First-principles data

Crystal	Space group	Case	measured	Theory	Remark	Result
Mg4HfPt15	P4/mmm	-	-	r²SCAN	-	electric field gradient (EFG) Vzz at hafnium nuclei -2.03 ×10²¹ V/m²; modulus of the hafnium nuclear quadrupole coupling e²Qq/h 166 MHz; highest-frequency Hf NQR line 35.5 MHz
palmierite-type barium orthovanadate	-	tungsten-for-vanadium substitution, in the growth regime where the defect forms most readily	-	r²SCAN with HSE06 band edges	further charges may be stable	energy of defect formation with the Fermi level at the gap centre -1.01 eV
monoclinic Ti₂CoAs	P2₁/m	-	-	r²SCAN+SOC	-	orbital moment of Co with magnetisation in the [0.88 −0.55 1] direction 0.023 Bohr magnetons; orbital moment of Co with magnetisation in the [0.17 1 0.13] direction 0.022 Bohr magnetons
orthorhombic TiV₁₄Cr	Cmmm	-	-	r²SCAN+SOC	-	MAE density 0.015 MJ/m³; E_MAE 0.0050 meV per magnetic atom
chalcopyrite CuAlS2	I-42d	-	band gap 3.49 eV (300 K, optical)	GW (G₀W₀@r²SCAN)	-	computed VBM–CBM gap 3.32 eV
ML MoSSe (Se side down) contacted by antimony (011̄2)	-	-	-	r²SCAN+rVV10	-	sheet-to-surface distance 3.461 Å
rhombohedral lanthanum aluminum oxide	-	aluminum on the lanthanum site, in the growth regime where the defect forms most readily	-	r²SCAN with HSE06 band edges	-	ΔEf(q = +2) with the Fermi energy at the VBM 1.87 eV; ΔEf(q = 0) with the Fermi energy at the VBM 3.10 eV; ΔEf(q = -1) with the Fermi energy at the VBM 8.00 eV; ΔEf(q = -2) with the Fermi energy at the VBM 13.09 eV
triclinic SrFe₂IrO₆(O₂)	P1̄	-	-	r²SCAN+U	-	electric field gradient (EFG) Vzz at iridium nuclei -9.43 ×10²¹ V/m²; EFG asymmetry parameter η at the Ir site 0.31; modulus of the iridium nuclear quadrupole coupling e²Qq/h 186 MHz; highest-frequency Ir NQR line 94.5 MHz
hexagonal NiAuO₂	P6₃/mmc	197Au Mössbauer effect	-	r²SCAN	-	electric quadrupole splitting at the gold nucleus -2.87 mm/s; electric field gradient (EFG) Vzz at gold nuclei -27.1 ×10²¹ V/m²; EFG asymmetry parameter η at the Au site 0.00
monoclinic Sr₄MgAg	P2₁/m	-	-	r²SCAN	-	ρλ figure of merit along the worst transport axis 39.8 ×10⁻¹⁶ Ω m²; transport spin polarization Pt -4 %
tetragonal CrRhPt₂	P4/mmm	-	-	r²SCAN	-	lowest bare plasma energy over all polarisations 6.52 eV; energy of the lowest plasmon mode 22.20 eV
tetragonal MnNiRh₂	P4/mmm	-	-	r²SCAN+SOC	-	MAE density 0.53 MJ/m³; E_MAE 0.17 meV per magnetic atom